Computed values

## filled skutterudite LaRu4Sb12
DFT-LDA results
single-crystal elastic constant C33: 221 GPa
single-crystal elastic constant C44: 43.8 GPa
single-crystal elastic constant C66: 43.8 GPa

## CsYTe3O8 (space group R-3, No. 148)
BEEF-vdW results
lattice parameter a: 7.483 Å
c-axis lattice parameter: 29.732 Å
experimental value: a = 7.377, c = 28.933 Å (298 K, diffraction)

## rock-salt LiCl (space group Fm-3m)
MS2 results
single-crystal elastic constant C33: 63.2 GPa
single-crystal elastic constant C44: 28.5 GPa
single-crystal elastic constant C66: 28.5 GPa
experimental value: C44 24.6 GPa (NaCl structure, single crystal, 298 K, adiabatic, ultrasonic)

## Cs2SnP2Se6 (space group P21/c, No. 14)
AM05 results
enthalpy of formation: -0.62 eV atom⁻¹

## siderite (FeCO3)
r2SCANh results
enthalpy of formation: -1.56 eV atom⁻¹
experimental value: formation enthalpy -740.6 kJ/mol, or -1.535 eV/atom (298 K)

## Eu3Fe5O12 (space group Ia-3d)
revPBE results
single-crystal elastic constant C33: 194 GPa
single-crystal elastic constant C44: 55.0 GPa
single-crystal elastic constant C66: 55.0 GPa
experimental value: C44 76.2 GPa (garnet)

## theta-CuAl2 (space group I4/mcm)
vdW-DF-cx results
K0: 105 GPa
experimental value: bulk modulus 113.4 GPa (4.2 K, ultrasonic pulse-echo)

## monoclinic CrCl3
PBE+U results
lattice parameter a: 6.108 Å
unit-cell edge length b: 10.578 Å
c-axis lattice parameter: 6.978 Å
beta: 105.23 degrees
experimental value: a = 5.96, b = 10.319, c = 6.116 Å (monoclinic, powder, 293 K, neutron diffraction, on the paper's own axes)

## antiferroelectric orthorhombic NaNbO3 (space group Pbcm, No. 57)
AM05 results
V/N: 12.0 Å3/atom
experimental value: volume 11.88 Å³/atom (diffraction)

## Heusler Co2TiAl
DFT (PBEsol) results
lattice parameter a: 5.763 Å
experimental value: a = 5.849 Å

## Ag2Mo2O7 (space group P-1)
PBE0 results
remark: it relaxed far from the starting structure
enthalpy of formation: -1.45 eV atom⁻¹

## BaMnO3 (space group P63mc)
r2SCAN+rVV10 results
V/N: 13.3 Å3/atom
experimental value: BaMnO3 (P63/mmc): volume 13.03 Å³/atom (diffraction)

## δ-MoN (space group P63mc)
r2SCAN meta-GGA results
crystal cohesive energy: 5.72 eV atom⁻¹

## ThOS (space group P4/nmm, No. 129), at the r²SCAN equilibrium geometry
G₀W₀@r2SCAN results
calculated minimum direct band gap: 2.62 eV
experimental value: band gap 2.22 eV (single crystal, single-crystal optical absorption)

## Cs2ZnGe3Te8 (space group P212121)
DFT (PBEsol) results
lattice parameter a: 8.145 Å
unit-cell edge length b: 12.887 Å
c-axis lattice parameter: 18.644 Å
experimental value: a = 8.134, b = 13.114, c = 18.826 Å (293 K, diffraction, on the paper's own axes)

## Ba3MgSb2O9 (space group P63/mmc)
DFT (PBE) results
V/N: 14.8 Å3/atom
experimental value: volume 14.21 Å³/atom (diffraction)